Calculated properties

We ran PBEsol on A15 GaMo₃ and found that its E_form is -0.20 eV/atom. In the lab, it shows a formation enthalpy of -66.4 kJ/mol (powder, high-temperature direct synthesis calorimetry). We ran r2SCAN on GaIrMo₄Nb₂ (#6) and found that its E_form is -0.21 eV/atom. We ran r2SCAN+D3(BJ)-ATM on Pt₃Se₈ (#148) and found that its E_form is -0.23 eV/atom. When AgLaMg₄ (#123) is calculated with HSE06, the E_form is -0.12 eV/atom. When VW₂S₃Se₃ (#8) is calculated with rev-vdW-DF2 (remark: doubtful: it includes the strain energy of another functional's geometry), the E_form is -0.79 eV/atom. We ran OFR2 on SnInAu₂Sb₂ (#160) (remark: doubtful: it relaxed to a cell whose proportions differ from the given one's by over 8%) and found that its E_form is -0.05 eV/atom. We ran r2SCAN on Hg₄STe₃ (#12) and found that its E_form is -0.05 eV/atom. We ran HSE06 on WTa (#67) and found that its E_form is -0.04 eV/atom. When Li₃RuLa₂ (#166) is calculated with LDA, the E_form is 0.02 eV/atom. When BeZn3SSe3 (P3m1) is calculated with PET-MAD-S 1.6 (machine-learned potential), the E_form is -0.90 eV/atom. When GaAl₃N₄ (#215) is calculated with RPA@r2SCAN, the E_form is -1.35 eV/atom. We ran MACE-MPA-0 (machine-learned potential) on Pb₃NbZr₂Mg₆ (#12) and found that its E_form is -0.03 eV/atom. When Nb₅TaK₂O₁₆ (#1) is calculated with LDA (remark: doubtful: it includes the strain energy of another functional's geometry), the E_form is -3.03 eV/atom. When SnKH (#40) is calculated with AM05, the E_form is -0.16 eV/atom. We ran PBEsol on Al₆Rh₄ReMn (#139) and found that its E_form is -0.77 eV/atom. We ran WC on AlCu₂Ti (#216) and found that its E_form is -0.17 eV/atom.